Calculations on a free-standing 2D crystal of molybdenum(IV) telluride (MoTe₂) (under an in-plane biaxial strain of +0.5%) with PBE+SOC yield a calculated Eg (direct) of 1.044 eV.

With HSE06@PBE, we obtain for TaNbO5 (Pm) (at 12 GPa) a calculated Eg (direct) of 5.251 eV.

With r²SCAN, we obtain for Cd₃SeTe₂ (P3m1, trigonal) (+2% [0001] uniaxial strain, lateral dimensions fixed) a calculated Eg (direct) of 0.628 eV.

Calculations on AlBNP (P3m1) (-1% biaxial strain in the (0001) plane) with r²SCAN yield a calculated Eg (direct) of 1.578 eV.

Calculations on K₂TaNbO₆ (R3m, rhombohedral) ((0001) plane strained biaxially by +4.5%) with GGA-PBEsol yield a calculated Eg (direct) of 2.636 eV.

With HSE, we obtain for sodium lanthanum titanate (NaLaTi₂O₆) (I4̄2m, tetragonal) ((001) plane strained biaxially by -2.4%) a calculated Eg (direct) of 3.633 eV.

With HSE03, we obtain for GeSiO₄ (Cmmm, orthorhombic) (under uniaxial strain of -2.4% in the [100] direction) a calculated Eg (direct) of 4.535 eV.

With HSE06@PBE, we obtain for HgZnS₂ (R3m, rhombohedral) (at a pressure of 2 GPa) a calculated Eg (direct) of 1.355 eV.

With GGA-PBE, we obtain for MgZn₃O₄ (Pmm2, orthorhombic) (under uniaxial strain of +0.8% in the [100] direction) a calculated Eg (direct) of 1.194 eV. Experiment gives Mg0.25Zn0.75O (alloy, wurtzite, P63mc) a band gap of 3.8 eV (film, 300 K, optical absorption).

With PBE0@PBE, we obtain for Zn₈S₂Se₃Te₃ (Pm, monoclinic) ((001) plane strained biaxially by -4.5%) a calculated Eg (direct) of 1.735 eV.

Calculations on Ca2ScNbO6 (P4/mmm) with DFT-LDA yield a calculated Eg (direct) of 1.187 eV.

With SCAN, we obtain for InGaN2 (Cm) (+2.4% biaxial strain in the (010) plane) a calculated Eg (direct) of 0.431 eV. As measured, In0.5Ga0.5N (alloy, wurtzite, P63mc) has a band gap of 1.75 eV (film, 295 K, optical absorption).

With rVV10, we obtain for GeBi₂Te₄ (R3̄m, rhombohedral) a calculated Eg (direct) of 0.507 eV. As measured, it has a band gap of 0.2 eV.

With GFN1-xTB (tight binding), we obtain for ZrTi₃O₈ (P2/m, monoclinic) ((100) plane strained biaxially by +3%) a calculated Eg (direct) of 1.535 eV.

Calculations on GaB₃N₂P₂ (Pmm2, orthorhombic) with DFT-LDA yield a calculated Eg (direct) of 1.389 eV.

With GW (G0W0 from PBE), we obtain for cubic caesium tin bromide a calculated Eg (direct) of 1.096 eV.

Calculations on KMgH3 (Pm-3m) with GGA-PBE yield a calculated Eg (direct) of 4.491 eV.

Calculations on HfSiO4 (P-421m) with DFT-LDA yield a calculated Eg (direct) of 3.047 eV.

Calculations on Al₅P₂As₃ (R3m, rhombohedral) with rev-vdW-DF2 yield a calculated Eg (direct) of 2.051 eV.

With HSE06@PBE, we obtain for InBr3 (R-3c) a calculated Eg (direct) of 2.010 eV.

With SCAN, we obtain for cubic barium titanium oxide (+2.4% biaxial strain in (001), no Poisson relaxation) a calculated Eg (direct) of 2.161 eV. In experiments on unstrained BaTiO3 (Pm-3m), the band gap is 3.41 eV (thermal gap from high-temperature equilibrium conductivity (above 600 C), conductivity minimum vs PO2).

Calculations on Y₂HfZrO₇ (Cm, monoclinic) with GW (G0W0 from PBE) yield a calculated Eg (direct) of 5.950 eV.

With GGA-PBE, we obtain for KAgBr₂ (P3̄m1, trigonal) a calculated Eg (direct) of 2.366 eV.

Calculations on HgZnSe₂ (P3m1, trigonal) (in the HgZnS₂ lattice) with HSE yield a calculated Eg (direct) of 1.190 eV.

With PBE+SOC, we obtain for a sheet of HfSSe a calculated Eg (direct) of 0.672 eV.

With HSE, we obtain for Mg₂AsCl (R3m, rhombohedral) a calculated Eg (direct) of 0.655 eV.

Calculations on CsKMgS2 (P-4m2) with PBE0@PBE yield a calculated Eg (direct) of 4.102 eV.

Calculations on GaAlN₂ (Cm, monoclinic) (under uniaxial strain of +1% in the [010] direction) with GLLB-SC yield a calculated Eg (direct) of 4.645 eV.

With HSEsol, we obtain for TlVC2 (R3m) a calculated Eg (direct) of 1.085 eV.

Calculations on Hf₄SnGeSi₂O₁₆ (P4̄m2, tetragonal) (under uniaxial strain of +1.6% in the [001] direction) with HSE06@PBE yield a calculated Eg (direct) of 5.452 eV.

With HSE, we obtain for AlBiO4 (P3221) a calculated Eg (direct) of 2.845 eV.

Calculations on berlinite (aluminum orthophosphate) (P3₁21, trigonal) ((112̄0) plane strained biaxially by -2.4%) with PBEsol+D3(BJ) yield a calculated Eg (direct) of 5.917 eV.